Calculated properties

crystal; space group; system; theory; remark; theoretical least direct gap [eV]; experiment
Ag2GeS3; Cmc2_1, #36; -; r²SCAN0; -; 2.90; smallest direct gap 2.13 eV (powder, UV-vis diffuse reflectance)
double perovskite cesium sodium bismuth chloride; -; geometry: r2SCAN-rVV10; G₀W₀@PBE; -; 6.09; -
beryllium sulphate; I-4, #82; -; DFT-HSE06; -; 9.21; -
Cs2AgBiBr6; Fm-3m; -; r²SCAN0; -; 4.17; Cs2AgBiBr6 (Fm-3m): smallest direct gap 2.5 eV (film, optical absorption)
rock salt calcium selenide; Fm-3m, #225; geometry: r2SCAN-rVV10; PBE0; -; 4.71; smallest direct gap 4.9 eV (NaCl structure, 2 K, at X)
titanium trisulfide; P2_1/m, #11; geometry: r2SCAN-rVV10; B3LYP; it relaxed far from the starting structure; 1.58; band gap 1.0 eV
marcasite iron ditelluride; Pnnm, #58; single point on the r2SCAN geometry; HSE06 with spin-orbit coupling; -; 1.46; -
cesium silver antimony chloride double perovskite; Fm-3m, #225; -; r²SCAN+D4; -; 2.67; -
chromium(III) oxychloride; Pmmn, #59; -; SCAN; -; 2.26; band gap 2.8 eV (bulk)
SrHI3O9; P2_1/c, #14; single point on the r2SCAN geometry; DD-RSH-CAM with spin-orbit coupling; -; 6.05; -
tetragonal perovskite BTO; -; single point on the r2SCAN geometry; r²SCAN0; -; 4.80; smallest direct gap 3.05 eV (tetragonal, single crystal, 298 K, from k^2 extrapolation, optical absorption edge)
perovskite lanthanum rhodate; -; single point on the r2SCAN geometry; r²SCAN with spin-orbit coupling; -; 0.83; band gap 1.6 eV (perovskite, approximate value)